First-principles data

| formula | space group | case | method | result | experiment |
|---|---|---|---|---|---|
| YInS3 | P21/m, monoclinic | (001) slab | DFT (r2SCAN) | ionisation energy 6.9 eV | - |
| K2B4O7 | P-1, triclinic | - | diffusion Monte Carlo on cohesion (with LDA's fixed nodes, against r2SCAN) | ΔE_coh (DMC − DFT) -0.06 eV per atom | - |
| Nb5H4 | I4/m, tetragonal | - | the RPA on the bulk modulus (on r2SCAN's orbitals) | bulk modulus K calculated within the RPA 190 GPa | - |
| Bi2Pt2O7 | Fd-3m | - | hybrid DFT (HSE06) | calculated Eg 2.1 eV | - |
| CaNbF6 | R-3m, rhombohedral | temperature: 800 | PET-OMat | max(αa, αb, αc) − min(αa, αb, αc) for 300–800 K (MD, universal ML potential) 0.0 ppm/°C | - |
| Ca3Pd4P4 | Pmmm, orthorhombic | - | PBEsol+DMFT at 600 K with a fixed double counting, paramagnetic | band gap of the paramagnetic state from DMFT 0.0 eV; DMFT mass enhancement 1/Z 1.02; Sommerfeld coefficient γ per formula unit from DMFT 6.7 mJ/(mol K²); DMFT instantaneous local magnetic moment 0.711 Bohr magnetons; long-time local moment from DMFT 0.03 Bohr magnetons | - |
| MnPSe3 | R-3, rhombohedral | - | r2SCAN+rVV10 | calculated Eg^dir 1.65 eV | optical gap 2.5 eV |
| CF4 | C2/c, monoclinic | - | r2SCAN+rVV10 | magnetization M 0.0 μ_B/atom | - |
| NbCoB2 | Pnma, orthorhombic | - | DFT (PBEsol) | E_form -0.7 eV per atom | - |
| P4S9 | P21/c | - | hybrid DFT (HSE06) | calculated Eg 3.5 eV | - |
| Zr3NiO | Cmcm, orthorhombic | - | DFT (r2SCAN) | compression modulus 162 GPa | - |
| C20H19O4NS | P1, triclinic | - | r2SCAN+D4 | average volume per atom 10 Å^3/atom | volume 9.92 Å³/atom (153 K, diffraction) |
| Zr2NiAl3 | R-3m, rhombohedral | (01-15) slab | DFT (r2SCAN) | surface energy γ 2.0 J m⁻² | - |
| SrGa2O4 | C2 | - | DFT (r2SCAN) | E_form -2.4 eV per atom | - |
| Mn3Al2Ge | Pmmm | - | DFT (r2SCAN) | magnetization M 0.0 μ_B/atom | - |
| Sr3AlSb3 | Cmce | - | DFT (r2SCAN) | compression modulus 37 GPa | bulk modulus 34.2 GPa (speed of sound) |